DFT results

| compound | space group | case | observed | theory | remark | result |
|---|---|---|---|---|---|---|
| Pt2Al3 | No. 164 | +2% strain applied along the [11-20] axis | - | EV93 | - | density of states within about 0.2 eV of the Fermi level 0.178 states/eV per atom |
| NbAlCo2 | Amm2 | - | NbAlCo2 (Fm-3m): ordered moment 0.67 μB (for Co) | LDA | - | density of states within about 0.2 eV of the Fermi level 0.822 states/eV per atom; largest spin moment on one atom 0.000 μB |
| AuSnSb | No. 216 | - | - | r2SCAN | - | calculated band gap 0.00 eV |
| pyrite-type PdSe2 | - | P = 6 GPa | - | HSE03 | - | density of states within about 0.4 eV of the Fermi level 0.487 states/eV per atom |
| Zr3MoRu2Si3 | Amm2 | -1.5% uniaxial strain along [001] | - | SCAN | doubtful: the average over energy may be far from the value at the Fermi level itself, and can even change the other way | density of states within about 0.2 eV of the Fermi level 0.330 states/eV per atom |
| CdZnPbSe4 | No. 82 | cell parameters taken from CdZnSnSe4 | - | TPSS | - | mean electron mass 0.08 m_e |
| TeS2 | No. 164 | - | - | r²SCAN-L | doubtful: it includes the strain energy of another functional's geometry | energy of formation 0.09 eV/atom |
| In3PAs2 | No. 44 | under biaxial strain of +1.6% in the (001) plane | - | PBEsol | - | energy relative to the unstrained cell 3.095 meV/atom; mean in-plane stress, positive in tension 1.154 GPa |